Calculated properties

According to DFT (r2SCAN), Ag substituting for Au in KAuC2 (P4/mmm) (1 in 8) has a computed widest gap near the Fermi level of 2.095 eV and a computed gap between filled and empty levels of 2.095 eV.

According to hybrid DFT (HSE06), Sc substituting for Nb in NbVO5 (Pnma) (1 in 4) (remark: doubtful) has a computed widest gap near the Fermi level of 1.323 eV.

According to TASK, rutile GeO2 (P42/mnm) has a computed widest gap near the Fermi level of 3.437 eV and a computed gap between filled and empty levels of 3.437 eV. In the lab, GeO2 (P42/mnm) shows a band gap of 4.6 eV (rutile, single crystal, spectroscopic ellipsometry).

At the M08-SO level, MgPbSSe (P-6m2) shows a computed widest gap near the Fermi level of 2.952 eV and a computed gap between filled and empty levels of 2.952 eV.

According to HSE06+D3(BJ), monoclinic P₂Se (P2₁/m) has a computed widest gap near the Fermi level of 0.541 eV and a computed gap between filled and empty levels of 0.541 eV.

According to hybrid DFT (HSE06), In at the Ga position (In_Ga) (site 2 of 3) in orthorhombic AlGa₂Sb₃ (Pmm2) (substituted fraction x = 1/8) has a computed widest gap near the Fermi level of 0.977 eV and a computed gap between filled and empty levels of 0.977 eV.

According to B1WC, tetragonal zircon BiVO4 (I41/amd) has a computed widest gap near the Fermi level of 3.724 eV and a computed gap between filled and empty levels of 3.724 eV.

According to DD-r2SCANH, trigonal Cd₃Mg₃Se₄Te₂ (P3m1) has a computed widest gap near the Fermi level of 1.973 eV and a computed gap between filled and empty levels of 1.973 eV.

According to DD-r2SCANH, neutral interstitial Hf (Hfᵢ) in tetragonal HfS₈Sn₂Zr (I4̄m2) (24-atom supercell) has a computed widest gap near the Fermi level of 0.501 eV and a computed gap between filled and empty levels of 0.501 eV.

According to hybrid DFT (HSE06), Pd at the Ge position (Pd_Ge) in γ-GeMg₂O₄ (substituted fraction x = 1/8) has a computed widest gap near the Fermi level of 2.155 eV, a computed gap between filled and empty levels of 1.289 eV, a net spin moment of the cell of 2 μB and a largest spin moment on one atom of 1.023 μB. Measurements on GeMg2O4 (spinel, Fd-3m) find an optical gap of 5.1 eV (film, spectroscopic ellipsometry).

At the HISS level, trigonal Hg₃S₃Se₅Zn₅ (P3m1) shows a computed widest gap near the Fermi level of 1.248 eV and a computed gap between filled and empty levels of 1.248 eV.

At the DFT (PBEsol) level, a neutral Mg antisite on the Zn site (Mg_Zn) (site 2 of 5) in rhombohedral CdMg₂O₈Zn₅ (R3m) (48-atom supercell) shows a computed widest gap near the Fermi level of 0.362 eV and a computed gap between filled and empty levels of 0.362 eV.